First-principles data

Compound, Space group, Case, Theory, Incompressibility [GPa], experimental value
GaAl₄P₅, Cm, -, PET-OMAD-S+D3(BJ) (machine-learned potential), 87, -
GaAlBi₂, R3m, -, DFT (PBE), 37, -
Mg₅S₂Se₂Te, Imm2, -, SevenNet-l3i5 (machine-learned potential), 45, -
TiSiC₂, R3m, -, DFT (PBE), 180, -
GeSi₁₃, Cm, -, Tersoff (force field), 96, -
SiGe, R3̄m, on the lattice of SiSn, optB88-vdW, 15, -
Al₃PNSb, P3m1, -, DFT (PBE), 70, -
Bi2Sb2Se3Te3, Cm, -, PET-MAD-S 1.6+D3(BJ) (machine-learned potential), 32, -
Pt, Fm-3m, -, DFT (PBE), 256, bulk modulus = 278 GPa
Si7C4Ge3, Imm2, -, MACE-MPA-0 (machine-learned potential), 122, -
rock salt hafnium mononitride, Fm3̄m, -, r2SCAN meta-GGA, 292, bulk modulus = 260 GPa
W2CrO9, Cmmm, -, PET-OMAD-S (machine-learned potential), 174, -
FePd2Pt, Pmmm, -, PET-OMat-S (machine-learned potential), 107, -
hafnia (HfO₂), I4/m, -, DFT (PBEsol), 110, "HfO2 (PbCl2 type, Pnma): bulk modulus = 340 GPa"
MgPb₃, Pm3̄m, -, optB88-vdW, 40, -
defect chalcopyrite zinc aluminum selenide, -, -, DFT (PBE), 38, "bulk modulus = 43.7 GPa (defect chalcopyrite, second-order Birch-Murnaghan fit, high-pressure X-ray diffraction)"
Y₂HfTiO₇, Cm, -, SevenNet-l3i5+D3(BJ) (machine-learned potential), 112, -
TiMo₃, R3̄m, -, DFT (PBEsol), 236, -
Hg₃S₂Se, I4̄m2, -, PBE+D3(BJ), 54, -
BaSrNbZrO₆, Pmmm, -, SevenNet-0 (machine-learned potential), 153, -
Mn₂Co₄SnSb, R3̄m, -, PET-OMat-S (machine-learned potential), 169, -
CsCl-type AgCd, -, -, PBE+D3(BJ), 92, -
TiSSe, P3m1, -, PBE+D3(BJ), 43, -
TaSi₂CGe₂, P3m1, -, PET-MAD-S 1.6 (machine-learned potential), 118, -